- ordered Sc2S2.5Se0.5(010) (No. 12), thickness t = 7.4 Å: HSE calculated smallest direct gap 2.460 eV
- Co1 P1 Te1(010) (No. 14), thickness t = 11.5 Å: HSE calculated smallest direct gap 0.713 eV
- Mg3Bi2, (0001) film, about 14 Å thick: r²SCAN calculated smallest direct gap 0.759 eV
- Hf2ZrS4Se2 (C2), sheet, 3 layers: r2SCAN+D3(BJ) calculated smallest direct gap 1.652 eV
- ordered MgSe0.25Te0.75(11-20) (No. 160), thickness t = 8.9 Å: r²SCAN calculated smallest direct gap 3.119 eV
- Ba2 Ca1 O6 W1(010) (No. 12), thickness t = 5.9 Å: GGA-PBEsol calculated smallest direct gap 2.837 eV; vs experiment: bulk Ba2 Ca1 O6 W1 (I4/m): band gap = 3.6 eV (powder, diffuse reflectance)
- Br1 Cl1 Pb1(001) (No. 62), thickness t = 13.7 Å: GW (G0W0 from PBEsol) calculated smallest direct gap 4.590 eV
- β-As2Te3 (R-3m): MVS calculated smallest direct gap 0.494 eV; vs experiment: As2Te3 (C2/m): band gap = 1.0 eV (298 K)
- Ba1 O2 Zn1(100) (No. 33), thickness t = 15.8 Å: HISS calculated smallest direct gap 3.536 eV
- Br2 I1 Sc1 (No. 12), 2D slab, 2L: optPBE-vdW calculated smallest direct gap 2.626 eV
- InGa4NAs4 (Cm), (010) surface, 3.9 Å film: HISS+SOC calculated smallest direct gap 2.818 eV
- Mg1 Sn4 Te5 (No. 166): HSE calculated smallest direct gap 0.405 eV
- Cd5 S2 Se2 Te1(010) (No. 8), thickness t = 4.3 Å: HSE calculated smallest direct gap 2.887 eV
- BiAlO3, (001) film, about 10 Å thick (on the ordered crystal's own axes), with La for the outermost Bi: HSE calculated smallest direct gap 4.370 eV
- gamma-TeO2(100), thickness t = 4.3 Å: r²SCAN calculated smallest direct gap 4.017 eV; vs experiment: bulk TeO2 (alpha-TeO2 (paratellurite), P41212): smallest direct gap = 3.79 eV (powder, diffuse reflectance spectroscopy)
- Ag1 C2 K1(110) (No. 123), thickness t = 6.0 Å: r2SCAN+rVV10 calculated smallest direct gap 3.017 eV